Calculated properties

Mg2Pb4I11Br (Pm) by r2SCAN+rVV10 → calculated direct band gap 2.848 eV
DyAgCu4 (F-43m) by DFT (r2SCAN) → total magnetic moment per atom 0.82 μB per atom; vs lab value: saturation moment per atom 1.47 μB (AuBe5 type, polycrystal, 4.2 K, extrapolated to infinite field, Faraday magnetization)
NaAc2OsSe6 (Fm-3m) by DFT (r2SCAN) → density of states within about 0.2 eV of the Fermi energy 0.921 states/eV per atom
CaIrO3-type aluminum oxide, at 3 GPa by PET-MAD-S 1.6 (machine-learned potential) → V/N 8.1 Å³ per atom; vs lab value: Al2O3 (R-3c) at ambient pressure: volume 8.48 Å³/atom (diffraction)
Co4CuAl3 (P4mm) by DFT (PBEsol) → calculated bandgap energy 0.00 eV
CuInGeS4 (I-4) by PBEsol+D3 → V/N 21.1 Å³ per atom
W2GaC (P63/mmc) by DFT (LDA) → density of states within about 0.2 eV of the Fermi energy 0.535 states/eV per atom
C6H16Cu2N2O12 (P-1) by HSE06+D3(BJ) (remark: without LO-TO splitting) → highest-frequency Γ mode without LO–TO splitting 3637 cm^-1
RuAg2O2F4 (C2/m), -3% biaxial strain in the (010) plane by DFT (PBEsol) (remark: doubtful: it relaxed to a cell whose proportions differ from the given one's by over 8%) → V/N 15.0 Å³ per atom
KLi2Pb2Cl8 (P-1) by DFT (PBEsol) → E_form -1.36 eV atom⁻¹
ScTiN2 (P4/mmm) by TM → density of states within about 0.2 eV of the Fermi energy 0.287 states/eV per atom, mean magnitude of the group velocity on the Fermi surface 6.489 10⁵ m/s
CaCo5 (P6/mmm) by DFT (r2SCAN) → density of states within about 0.2 eV of the Fermi energy 0.979 states/eV per atom, spin polarisation in the vicinity of the Fermi level -77.89 %, maximum spin magnetic moment on a single atom 1.895 Bohr magnetons